Computed values

CoPt4Ni3 (I4/mmm) by DFT-PBEsol → bulk modulus 252 GPa
Li3WO3H3 (R3) by MACE-MPA-0 (machine-learned potential) → bulk modulus 51 GPa
Li6PO5I (F-43m) by DFT (LDA) → bulk modulus 68 GPa
Zn3Hg5Se4Te4 (P3m1), Cm order with 50% unlike pairs by DFT-PBEsol → bulk modulus 49 GPa
W$_2$AlInS$_8$ (#12), C2/m order with 100% unlike pairs by SevenNet-0 (machine-learned potential) → bulk modulus 61 GPa
AgAuCdO2 (C2/c) by SevenNet-0 (machine-learned potential) → bulk modulus 33 GPa
MgZn4S3Se2 (R3m) by DFT-PBEsol → bulk modulus 68 GPa
TaB (Pnma) by DFT-PBEsol → bulk modulus 303 GPa [expt.: TaB (Cmcm): bulk modulus = 302 GPa (compression measurement)]
Sc$_4$SnSe$_3$ (#65) by HISS → bulk modulus 82 GPa
LiBa$_2$CuO$_4$ (#123) by N12 → bulk modulus 89 GPa
Mg$_2$ZrPbO$_6$ (#146) by DFT-r2SCAN → bulk modulus 149 GPa
NbCo$_2$Fe (#123) by rVV10 (remark: not the ground state) → bulk modulus 191 GPa
Ga$_6$As$_5$Sb (#156), on the lattice of Al6As5Sb by MACE-MPA-0+D3(BJ) (machine-learned potential) → bulk modulus 70 GPa
ZrS$_2$ (#166) by rev-vdW-DF2 → bulk modulus 37 GPa [expt.: ZrS2 (P-3m1): bulk modulus = 32.7 GPa (powder, synchrotron XRD without pressure medium)]
Ti3AuIn2 (P4/mmm) by DFT-r2SCAN → bulk modulus 119 GPa
Cd2Ru3O8 (C2/m) by MACE-MPA-0 (machine-learned potential) → bulk modulus 113 GPa
KHgBr$_3$ (#221) by DFT (LDA) → bulk modulus 34 GPa
TiMo3 (Fm-3m), at 5 GPa by DFT-PBEsol → bulk modulus 257 GPa
MoFeIr$_2$ (#123) by DFT-HSE06 → bulk modulus 349 GPa
AgMnSnSe$_4$ (#74) by PET-OMat-S (machine-learned potential) → bulk modulus 42 GPa
WCu$_3$ (#71) by DFT-PBEsol → bulk modulus 217 GPa
RhCd$_3$Cu$_4$ (#139) by DFT-HSE06 → bulk modulus 97 GPa
CoPt2Cu (P4/mmm) by SevenNet-0 (machine-learned potential) → bulk modulus 176 GPa
Mg4PdCu2 (R-3m) by MACE-MPA-0 (machine-learned potential) → bulk modulus 54 GPa
CaAu$_5$ (#191) by PET-OMat-S (machine-learned potential) → bulk modulus 93 GPa
TaMo$_2$ (#227), on the lattice of TaV2 by DFT-PBEsol → bulk modulus 409 GPa
TiAlCo2 (P4/mmm) by DFT-r2SCAN → bulk modulus 178 GPa
Y3Ru2Au (P4/mmm) by SG4 → bulk modulus 113 GPa
Pd$_2$Co$_3$Ni$_2$ (#160) by SevenNet-0 (machine-learned potential) → bulk modulus 222 GPa
Co7Ni (Fm-3m) by DFT-r2SCAN → bulk modulus 214 GPa
SrB$_2$S$_4$ (#87) by DFT-r2SCAN → bulk modulus 34 GPa
Ta$_5$Ni (#12) by PET-OMat-S (machine-learned potential) → bulk modulus 197 GPa